formula; space group; case; theory; remark; highest optical phonon frequency at Γ [1/cm]; measured
SnGeHfO6; P312, no. 149; -; SOGGA11; without LO-TO splitting; 697; -
AgAl4; R-3m, no. 166; -; PET-OMAD-S (machine-learned potential); without LO-TO splitting; 322; -
Li3InAl2Se6; I-4, no. 82; -; DFT-PBEsol; without LO-TO splitting; 395; -
CsPdI3; C2/m, no. 12; -; DFT-HSE06; without LO-TO splitting; 223; -
SnMgSe2; P63mc, no. 186; +1.6% uniaxial strain along [1-100]; BEEF-vdW; "doubtful: the differences between the cells may be largely numerical noise or rounding; without LO-TO splitting"; 289; -
B1 InN; -; +3% uniaxial strain along [110]; DFT-r2SCAN; without LO-TO splitting; 336; InN (F-43m): highest zone-centre phonon 457 cm⁻¹ (film, Raman scattering)
Ti3N; R-3c, no. 167; -; DFT-r2SCAN; without LO-TO splitting; 583; -
Sc2ZnAl3; R-3m, no. 166; -0.75% biaxial strain in the (0001) plane; PET-OMat-S (machine-learned potential); without LO-TO splitting; 449; -
fluorite-type MgF2; -; -; DFT-PBEsol; without LO-TO splitting; 397; MgF2 (P42/mnm): highest zone-centre phonon 515 cm⁻¹ (polarized Raman scattering at room temperature)
ScCu2Ga3; P6/mmm, no. 191; -; PET-OMat-S (machine-learned potential); without LO-TO splitting; 289; -
SrS; P63/mmc; -; DFT-r2SCAN; without LO-TO splitting; 253; -
La2PdZnAs2O2; P-4m2; +1.6% uniaxial strain along [100]; DFT-PBEsol; without LO-TO splitting; 410; -
TaNbWAg3; Pm; -; PET-OMat-S (machine-learned potential); without LO-TO splitting; 193; -
CoPt3; Pm-3m, no. 221; +1.2% shear strain between [110] and [001]; DFT-HSE06; without LO-TO splitting; 206; -
WMoSiN; Pmm2; -; PET-MAD-S 1.6 (machine-learned potential); without LO-TO splitting; 559; -
BaYAgSe3; Cmcm; -; DFT-HSE06; without LO-TO splitting; 192; -
SrCaBi2O6; R3, no. 146; -2.25% biaxial strain in the (10-10) plane, other dimensions held; DFT-r2SCAN; without LO-TO splitting; 647; -
Ti6Mn3TlCd2; Cmmm, no. 65; -; PET-OMat-S (machine-learned potential); without LO-TO splitting; 291; -
Cd2HgS2Te; I-4m2, no. 119; -; DFT-PBEsol; without LO-TO splitting; 260; -
Ge4RuP4; P1, no. 1; +3% biaxial strain in the (001) plane; DFT-PBEsol; without LO-TO splitting; 398; -
YMoSn; P4/nmm, no. 129; -; SevenNet-l3i5 (machine-learned potential); "doubtful: it relaxed to a cell whose proportions differ from the given one's by over 8%; without LO-TO splitting"; 169; -
Zn2Si; Fm-3m, no. 225; -2% biaxial strain in the (001) plane; DFT-PBEsol; without LO-TO splitting; 266; -
SrPt2Ag3; P6/mmm, no. 191; -; SevenNet-l3i5 (machine-learned potential); without LO-TO splitting; 191; -
MgPbS2; P63mc, no. 186; -; rVV10; without LO-TO splitting; 383; -